Calculated properties

* monoclinic Li9BN4 (space group C2/m, no. 12): DFT (r2SCAN) density 1.53 g/cm³, energy above competing phases 67 meV/atom, cohesive energy 3.42 eV/atom
* HfHg (space group P4/mmm): DFT (r2SCAN) density 15.29 g/cm³, cohesive energy 3.49 eV/atom
* Pd3BrCl5 (space group P-1): r2SCAN+rVV10 density 4.51 g/cm³, energy above competing phases 40 meV/atom, cohesive energy 2.99 eV/atom
* cubic RhBaNaH6 (space group F-43m, no. 216): DFT (r2SCAN) energy to give off H2 1.41 eV per molecule, mass that the first step gives off as H2 1.12 %
* tetragonal TiCu4S4 (space group I-42m, no. 121): r2SCAN+rVV10 calculated least direct gap 1.87 eV
* Cs3TaS4 (space group P213): hybrid DFT (HSE06) volume 38.0 Å³/atom [experimental value: Cs3TaS4 (Pnma): volume = 35.46 Å³/atom (153 K, diffraction)]
* tetragonal MnBa3O5 (space group I4/mcm, no. 140): DFT-PBE calculated band gap 0.72 eV
* tetragonal GaMn4LiAs4 (space group I-42m, no. 121): hybrid DFT (HSE06) calculated least direct gap 1.30 eV
* hexagonal ZnMnGe (space group P-62m, no. 189): DFT (r2SCAN) density 6.64 g/cm³, energy above competing phases 119 meV/atom, cohesive energy 2.85 eV/atom, states at Fermi level 0.28 per eV per atom
* hexagonal VZnTlO4 (space group P63, no. 173): hybrid DFT (HSE06) calculated band gap 4.59 eV
* orthorhombic CoWSi (space group Pnma, no. 62): DFT (r2SCAN) shear modulus 135 GPa, Young's modulus 348 GPa
* rhombohedral AgK3Cs2As2 (space group R3m, no. 160): DD-RSH-CAM with spin-orbit coupling calculated band gap 1.85 eV
* monoclinic IrCoLa2O6 (space group P21/c, no. 14): PBE+U largest atomic moment 2.51 μB, magnetisation 0.18 T, size of the spin polarisation at Fermi level 93 %, lead of parallel spins over the best other order 7 meV per magnetic atom
* monoclinic SnK2Br6: r2SCAN+rVV10 density 3.89 g/cm³, energy above competing phases 37 meV/atom, cohesive energy 2.90 eV/atom [experimental value: SnK2Br6 (phase not stated): density = 3.783 g/cm³]
* CrFeGe3 (space group P-4c2): DFT (r2SCAN) formation energy 0.16 eV/atom
* tetragonal KBC5 (space group I-4m2, no. 119): DFT (r2SCAN) formation energy 0.66 eV/atom